Computed values

According to DFT-HSE06, a (110)-oriented chalcopyrite AlCuTe2 surface (4.2 Å thick film) has a calculated direct gap E_g,dir of 2.616 eV. As measured, bulk AlCuTe2 (I-42d) has a band gap of 2.06 eV.

At the vdW-DF-C09 level, Zn on the Al site (site 2 of 2) in AlNb (Cmmm, #65) (with 5.56% zinc) shows a density of states within about 0.4 eV of the Fermi energy of 0.539 states/eV per atom.

According to DFT-PBEsol, a (010)-oriented LiAuTe4 surface (P2/c, #13) (13.1 Å thick film) has a mean NN distance of 2.684 Å, an extent of the slab's atomic coordinates along the surface normal of 12.22 Å and a minimum interatomic distance of 2.660 Å.

At the WC level, GaInSc2Y4N8 (Cm, #8) shows a calculated energy band gap of 0.73 eV.

At the r2SCAN+D3(BJ)-ATM level, N on the O site in PdLi2O2 (Immm, #71) (with 10% nitrogen) shows a cell spin magnetic moment of 1 μB and a maximum site-projected spin moment of 0.441 μB.

At the DFT-r2SCAN level, L10 AuPd (remark: doubtful) shows a density of states within about 0.4 eV of the Fermi energy of 0.627 states/eV per atom.

At the DFT-r2SCAN level, a neutral vacant Si site (site 3 of 3) in ordered Sn0.375Si0.625 (Cmm2, #35) (periodic cell with 32 atoms) shows a calculated HOMO-LUMO energy gap ΔE_HL of 0.000 eV.

According to PET-MAD-S 1.6 (machine-learned potential), neutral antisite Sb on the Al sublattice in AlInAsSb (P3m1, #156) (36-atom cell, μ_i = μ_i(pure element)) has a formation energy E_f of 1.95 eV.

According to DFT-r2SCAN, a slab cut parallel to the (100) plane of MoWTa (~8 Å thick, indexed on the ordered crystal's axes, outermost Mo replaced by Ti) has an electron work function of 3.75 eV.

According to revPBE, FeNi (C2/m, #12) has a total magnetic moment per atom of 1.63 μB per atom. As measured, Fe0.5Ni0.5 (alloy, Fm-3m) has a saturation moment per atom of 1.65 μB (magnetisation).

At the SevenNet-l3i5 (machine-learned potential) level, BiBa3Na3P2 (P-6, #174) shows a ΔE_f of -0.78 eV atom⁻¹.

At the SevenNet-0 (machine-learned potential) level, Sb substituting for Si in YRu2Si2 (I4/mmm) (1 in 10) shows a substitutional energy of 1.12 eV.

According to r2SCAN+D3(BJ), monoclinic GaTe has a ΔE_f of -0.42 eV atom⁻¹. In experiments on GaTe (C2/m), the formation enthalpy is -78 kJ/mol (298 K, calorimetry).

At the DFT (LDA) level, a neutral Zr interstitial in HfZr4C2N3 (Cm) (30-atom cell) shows a density of states within about 0.4 eV of the Fermi energy of 0.278 states/eV per atom.

According to PBEsol+D3(BJ), an isolated sheet of AlBr3 (C2/m, #12) (1L nanosheet) has a CBM depth below vacuum of 2.67 eV.

At the DFT-PBEsol level, a (0001)-oriented C40 TaSi2 surface (P6422, #181) (6.6 Å thick film) shows a surface energy of 2.59 J/m^2.